DFT results

Crystal, Space group, System, Functional, Remark, Result, observed
Ge₂PbSSe₂, "P3m1, no. 156", -, DFT-r2SCAN, doubtful: it includes the strain energy of another functional's geometry, formation energy from the elements -0.3 eV atom⁻¹, -
Br₂Ca₂HgO₂, "C2/m, no. 12", -, DD-RSH-CAM, -, calculated smallest direct gap 5.573 eV, -
Mg2Mo4NiRh5, I4/mmm, +1% biaxial strain in the (001) plane, DFT-r2SCAN, -, cell parameter a 3.975 Å; lattice parameter c 22.08 Å; crystal density 9.571 g/cc; mean distance to the closest neighbouring atom 2.686 Å; shortest Ni–neighbor distance in the first coordination shell 2.729 Å; largest Ni–ligand distance in the first coordination shell 2.811 Å, -
hcp Ru, "P6₃/mmc, no. 194", +0.75% [112̄0] uniaxial strain, EAM (force field), -, strain energy 1.087 meV/atom; stress along the uniaxial loading direction (positive for tension) 3.347 GPa, -
Cu₄InSbSn₂, "I4/mmm, no. 139", -, WC, doubtful: it includes the strain energy of another functional's geometry, formation energy from the elements 0.3 eV atom⁻¹, -
La2CdPtO6, R-3, +2.4% uniaxial strain along [1-100], DFT-r2SCAN, -, average volume per atom 14 Å³ per atom, -
Ag₇Cu, "I4/mmm, no. 139", -, SevenNet-l3i5 (machine-learned potential), -, average volume per atom 17 Å³ per atom, -
ordered Ta₀.₅Nb₀.₅Co₂Mo, "P4̄m2, no. 115", "+1.5% biaxial strain in (001), no Poisson relaxation", PET-OMat-S (machine-learned potential), -, strain energy 7.466 meV/atom; mean in-plane stress σ∥ (positive = tensile) 5.577 GPa, -
GeLiLuNi, "F4̄3m, no. 216", -, DFT-HSE06, -, formation energy from the elements -0.6 eV atom⁻¹, -
LuAgSSe, C2/m, -, TM, -, electron band mass 0.86 m0, -
Co₂FeGe, "P4/mmm, no. 123", -, DFT-PBEsol, -, formation energy from the elements -0.2 eV atom⁻¹, "Co2FeGe (Fm-3m): formation enthalpy = -0.1202 eV/atom (powder, 298 K, high-temperature direct synthesis calorimetry)"
Al₂Be₈CoIr, "P4̄m2, no. 115", +0.5% [100] uniaxial strain, DFT-r2SCAN, -, average volume per atom 9 Å³ per atom, -
PtS₂SnTe₂, "Imm2, no. 44", -, DFT-r2SCAN, -, DOS within ~0.4 eV of EF 0.177 states/eV per atom, -
ordered Ac₂Si₀.₅Ge₀.₅I₂, "P2/m, no. 10", +2.4% isotropic strain within the (001) plane, B1WC, -, calculated smallest direct gap 1.135 eV, -
O₆Si₂Ti, "C2, no. 5", -, DFT-PBEsol, -, static dielectric constant 6, -
ordered YSc₀.₅Al₀.₅N₂, "Pmm2, no. 25", -, DFT-r2SCAN, -, formation energy from the elements -1.7 eV atom⁻¹, -